Q: What does mBEEF give for SrGe2I6 (C2/m) (biaxial ε∥ = +2%, (001) plane)?
A: The calculated band gap is 2.55 eV.

Q: What does HSE06+D3(BJ) give for C4F4S3 (P-1) (remark: doubtful: the cell isn't fully relaxed)?
A: The calculated band gap is 3.58 eV.

Q: What does LDA give for the sodium indium chloride Na3InCl6 (R3)?
A: The calculated band gap is 3.41 eV.

Task: estimate the evGW@r2SCAN result for the mercury gallium chloride HgGaCl4 (P-1).
Answer: calculated band gap 5.85 eV

Q: What does HISS+SOC give for C7H8O2Te (P-1) (at 4 GPa)?
A: The calculated band gap is 2.54 eV.

Task: estimate the evGW0@PBEsol result for Na2H4InO4I (P4/nmm).
Answer: calculated band gap 5.66 eV

Task: estimate the HSE06 result for intermetallic MoPd3Rh5 (Imm2).
Answer: calculated band gap 0.00 eV

Experiment gives unstrained HfRh (phase not stated) a band gap of 0 eV (a metal, no gap).
Q: What does HSE06 give for intermetallic HfRh (P4/mmm) (same cell size and shape as TiRh)?
A: The calculated band gap is 0.00 eV.

Task: estimate the HSE06 result for the manganese nitride MnN (I4/mmm).
Answer: calculated band gap 0.00 eV

Q: What does HSE03 give for intermetallic Mg4RhPd2Ag (R-3m)?
A: The calculated band gap is 0.00 eV.

Q: What does vdW-DF-C09 give for C10H12N2O8S2 (P-1)?
A: The calculated band gap is 3.05 eV.

Task: estimate the PBEsol result for ZrNa2SO6 (R-3).
Answer: calculated band gap 2.73 eV

Q: What does rVV10 give for C22H32S4 (P-1)?
A: The calculated band gap is 1.57 eV.

Task: estimate the HSE06 result for the zinc silver antimonide ZnAgSb (P6_3mc).
Answer: calculated band gap 0.00 eV

Q: What does HSE06 give for the sodium iridium fluoride Na2IrF6 (P-31m) (+1% (0001) biaxial strain, out-of-plane dimension fixed)?
A: The calculated band gap is 2.08 eV.

Task: estimate the optB86b-vdW result for the barium bismuth oxide Ba4BiO6 (R-3c) (biaxial ε∥ = +2.4%, (10-10) plane).
Answer: calculated band gap 0.00 eV

When unstrained NbTe2 (C2/m) is measured, the band gap is 0 eV (a metal, no gap).
Q: What does HLE17 give for monoclinic NbTe2 (C2/m) (-1.5% (100) biaxial strain, out-of-plane dimension fixed)?
A: The calculated band gap is 0.00 eV.

Task: estimate the r2SCAN result for the barium strontium oxide BaSrO4 (C2/m) (at 12 GPa).
Answer: calculated band gap 3.06 eV

Q: What does PBEsol give for TaMoSi3C5 (P3m1)?
A: The calculated band gap is 0.00 eV.

Task: estimate the HSE06+D3(BJ) result for C10H6Ga2F4N4 (C2/m).
Answer: calculated band gap 5.01 eV

Q: What does r2SCAN+D3(BJ) give for V3ZrS5Te3 (P3m1) (same cell size and shape as ZrMo3S5Te3)?
A: The calculated band gap is 0.00 eV.

Task: estimate the HSE06 result for the cesium calcium tin oxide Cs2CaSnO4 (P1).
Answer: calculated band gap 3.65 eV

Task: estimate the revM11 result for C7BrF4N (Pna21) (at 3 GPa).
Answer: calculated band gap 9.08 eV

Q: What does HISS give for MnAu2Ag6 (P-1) (+2% uniaxial strain along [100])?
A: The calculated band gap is 0.00 eV.